With HSE06@PBE, we obtain for a sheet of Ga4TeSSe2 a calculated smallest direct gap of 2.229 eV.
Calculations on a sheet of Pb2Si4As3P3 with DFT (PBE) yield an E_form of 0.1 eV/atom.
With DFT-LDA, we obtain for t-HfO2 (at 9 GPa) a lowest q = 0 optical phonon frequency ν_opt (minus sign if imaginary) of 119.0 cm-1.
Calculations on Pd (Fm-3m) with rVV10 yield a calculated VBM–CBM gap of 0.0 eV. In experiments on Pd (Fm-3m), the band gap is 0 eV (a metal, no gap).
Calculations on In3GaAsBi3 (Pmm2) with PET-OMat-S (machine-learned potential) yield a V/N of 36 Å³/atom.
With MACE-MPA-0 (machine-learned potential), we obtain for TiSi3O8 (Fmm2) a V/N of 20 Å³/atom.
Calculations on WGeSiO6 (P2) with r2SCAN meta-GGA (remark: doubtful: it includes the strain energy of another functional's geometry) yield an E_form of -2.0 eV/atom.
Calculations on PdRb2C2 (P-3m1) with DFT (PBEsol) (remark: doubtful) yield a direction-averaged hole mass m_h (harmonic mean) of 0.666 m_0.
With HSE06@PBE, we obtain for Hg6Si2O7 (C2/m) (-1% biaxial strain in the (010) plane) a calculated VBM–CBM gap of 2.2 eV.
With DFT (PBE), we obtain for Sn3HfO8 (C2/m) a V/N of 13 Å³/atom.
Calculations on Al3As2P (P3m1) with DFT (PBEsol) yield an elastic constant C13 of 40.77 GPa, an elastic constant C33 of 149.1 GPa, an elastic constant C44 of 36.45 GPa, a VRH Poisson's ratio of 0.272, a Vickers hardness (empirical model) of 6.256 GPa and a polycrystalline longitudinal sound velocity of 6.344 km/s.
With vdW-DF2, we obtain for HgCdCl2Br2 (P21/m) (-0.8% uniaxial strain along [010]) a CBM effective mass of 0.33 m_0.
Calculations on CuCdS2 (P3m1) with AM05 yield a lowest q = 0 optical phonon frequency ν_opt (minus sign if imaginary) of 51.98 cm-1.
Calculations on SnCdCu2S4 (I-42m) (on the lattice of Cu2ZnSnS4) with DFT (PBEsol) yield an average nearest-neighbour interatomic distance of 2.281 Å and an average Cd-site bond length (4 nearest neighbors) of 2.471 Å.
Calculations on Zr2Fe3Ga (P63/mmc) (+2.4% biaxial strain in the (10-10) plane, other dimensions held) with DFT (PBEsol) yield an average nearest-neighbour interatomic distance of 2.593 Å, a shortest Fe–neighbor distance in the first coordination shell of 2.400 Å and a longest Fe–neighbour distance in the first coordination sphere of 2.961 Å.
With DFT (PBEsol), we obtain for Ru2SrBaO6 (Amm2) (+1.5% shear strain between [001] and [010]) a DOS within ~0.2 eV of E_F of 0.598 states/eV per atom, a strain energy E_s of 0.678 meV/atom and a shearing stress of 1.150 GPa.
Calculations on MnBaSb2 (I4/mmm) (-0.75% uniaxial strain along [110]) with SevenNet-0 (machine-learned potential) yield a V/N of 31 Å³/atom. Experiment gives unstrained MnBaSb2 (I4/mmm) a volume of 31.22 Å³/atom (diffraction).
With DFT (PBE), we obtain for CrB-type CaSi a DOS within ~0.2 eV of E_F of 0.450 states/eV per atom.
With PBE+D3(BJ), we obtain for AsPN2Br4 (Cm) an E_form of -0.2 eV/atom.
Calculations on SnAu2Te3 (Imm2) with DFT (PBEsol) yield an E_form of 0.0 eV/atom.
Calculations on AgBa2Sb (Fm-3m) (-1.5% biaxial strain in the (001) plane) with SevenNet-l3i5 (machine-learned potential) yield a strain energy E_s of 2.543 meV/atom and a mean in-plane stress (negative in compression) of -0.730 GPa.
With rigid-ion Morse (force field), we obtain for Sc2O3 (R-3c) (at 4 GPa) a V/N of 12 Å³/atom. Experimentally, Sc2O3 (Ia-3) at ambient pressure has a volume of 11.92 Å³/atom (diffraction).
With DFT (PBE), we obtain for NbHfO4 (P-4m2) (at 3 GPa) a V/N of 11 Å³/atom.
Calculations on Nb3TaCO3 (R3m) with DFT (PBE) yield a V/N of 11 Å³/atom.
Calculations on TiHfPb2O6 (P4/mmm) with DFT (PBEsol) yield a direction-averaged hole mass m_h (harmonic mean) of 0.424 m_0.
With DFT (PBEsol), we obtain for Ge2SnTiO6 (Fm-3m) (at 3 GPa) a lowest q = 0 optical phonon frequency ν_opt (minus sign if imaginary) of -268.6 cm-1 and a mean electronic dielectric constant ε_∞ of 8.360.
Calculations on Ag6MnO4 (P63mc) with r2SCAN meta-GGA yield a total magnetic moment per atom of 0.2 Bohr magnetons per atom.
Calculations on HgMg2PAs (P3m1) with PET-OMAD-S (machine-learned potential) yield an arithmetic mean of the Voigt and Reuss shear moduli of 22.12 GPa, a Hill-averaged Young's modulus of 59.09 GPa, an elastic constant C11 of 95.85 GPa, an elastic constant C12 of 57.91 GPa, an elastic constant C13 of 35.84 GPa and an elastic constant C33 of 92.83 GPa.
With DFT (PBEsol), we obtain for NbIr3 (Pm-3m) (at 7.5 GPa) a bulk modulus of 382 GPa.
With DFT (PBEsol), we obtain for Pd4InAu3 (P-3m1) a V/N of 19 Å³/atom.
Calculations on Au2KRb (Fm-3m) (at 3 GPa) with MACE-MPA-0 (machine-learned potential) (remark: without LO-TO splitting) yield a highest phonon wavenumber at q = 0 (without LO–TO splitting) of 124 cm-1.
With DFT-LDA, we obtain for SnGe9 (Imm2) a V/N of 24 Å³/atom.